DFT results

Formula & Space group & Case & Method & Volume [Å³ per atom] & expt. \\
\hline
barium orthovanadate & R-3m & - & r2SCAN+SOC & 15.9 & volume = 15.70 Å³/atom (diffraction) \\
lithium oxide & P4_2/mnm & - & LDA & 9.0 & Li2O (Fm-3m): volume = 8.26 Å³/atom (diffraction) \\
AuNi4Lu & F-43m & - & HSE06 & 13.5 & - \\
Al2Ga2N3P & P3m1 & - & r2SCAN & 12.8 & - \\
Au2ScYGe2 & P3m1 & biaxially strained by +0.8% in the (0001) plane & PBEsol & 19.4 & - \\
Ni2InAuSn2 & P-4m2 & - & r2SCAN & 18.8 & - \\
fluorite-type In2Pt & - & +2.25% [110] uniaxial strain & rVV10 & 23.5 & unstrained In2Pt (Fm-3m): volume = 21.37 Å³/atom (diffraction) \\
CuBa2O3 & Immm & biaxially strained by -1.5% in the (001) plane & MACE-MPA-0 (machine-learned potential) & 17.2 & - \\